First-principles data

Within GFN1-xTB (tight binding), ordered W0.5Mo0.5SSe [P3m1, trigonal] (uniaxial strain ε = -1% along [11-20]) (remark: doubtful) is found to have a CBM effective mass of 1.00 m0.
Within PBE+rVV10L, stannite Cu2HgSnSe4 [I-42m, tetragonal] (+4.5% shear deformation between [100] and [001]) is found to have a theoretical bandgap of 0.00 eV. In experiments on unstrained Cu2HgSnSe4 (tetragonal, I-42m), the band gap is 0.17 eV.
hcp Mg [P63/mmc] (at 8 GPa) was studied in DFT-PBE, where its cell volume per atom equals 19.6 Å³ per atom. As measured, Mg (P63/mmc) at ambient pressure has a volume of 23.24 Å³/atom (diffraction).
xenotime YPO4 (lattice fixed to that of LuPO4) was studied in DFT-PBEsol, where its theoretical bandgap equals 6.11 eV. In the lab, unstrained YPO4 (I41/amd) shows an optical gap of 8.55 eV (powder, 7 K, exciton peak in VUV luminescence excitation spectrum).
LiBiO2 [I41/amd] was studied in MS2, where its cell volume per atom equals 13.2 Å³ per atom. Experiment gives LiBiO2 (Ibam) a volume of 14.51 Å³/atom (diffraction).
Hf2TiSiO8 [I-4m2, tetragonal] was studied in DFT-PBEsol, where its a-axis length equals 6.671 Å, its length of lattice vector c equals 6.154 Å, its density ρ equals 6.801 g/cm³ and its mean nearest-neighbour distance equals 1.780 Å.
Mn3Ge [P63/mmc, hexagonal] was studied in DFT-PBEsol (remark: doubtful: it includes the strain energy of another functional's geometry), where its formation energy from the elements equals -0.05 eV atom⁻¹.
Within DFT-r2SCAN, In4NPSb2 [R3m, rhombohedral] is found to have a theoretical bandgap of 0.00 eV.
Within DFT-PBE, Zr2HfO6 [P-3m1, trigonal] is found to have a formation energy from the elements of -3.36 eV atom⁻¹.
KFeZrF7 [Cmcm] was studied in PBE+U, where its formation energy from the elements equals -3.50 eV atom⁻¹.
Within CHGNet 0.3.0 (machine-learned potential), Ir3VO6 [R3] is found to have a compression modulus of 183 GPa.
Within DFT-r2SCAN, alpha-GeTe [R3m] is found to have a theoretical bandgap of 0.61 eV. In the lab, it shows an optical gap of 0.5 eV.
NaCl-type SnSe (uniaxial strain ε = +0.75% along [001]) was studied in DFT (LDA), where its frequency of the lowest Γ-point optical mode (negative values denote imaginary frequencies) equals 41.44 cm-1.
Within PBE+D3(BJ), ordered WS1.5Se0.5 [Cm, monoclinic] (uniaxial strain ε = -0.5% along [010]) is found to have a cell volume per atom of 17.9 Å³ per atom.
Within PET-OMat-S (machine-learned potential), ScTaSbP [P-6m2] is found to have a frequency of the lowest Γ-point optical mode (negative values denote imaginary frequencies) of 73.17 cm-1.
cubic Rb3Bi [Fm-3m, cubic] (uniaxial strain ε = -0.75% along [111]) was studied in DFT-r2SCAN, where its a-axis length equals 8.983 Å, its density ρ equals 4.264 g/cm³, its mean nearest-neighbour distance equals 3.867 Å, its shortest Bi–X distance (X in the first shell) equals 3.866 Å, its first-shell Bi bond distance (max.) equals 3.898 Å and its strain averaged over the two transverse directions equals 0.087 %. In the lab, unstrained Rb3Bi (BiF3 type, Fm-3m) shows a = 8.98 Å (high-temperature phase, above 503 K). In the lab, unstrained Rb3Bi (cubic, Fm-3m) shows a density of 4.27 g/cm³ (X-ray density).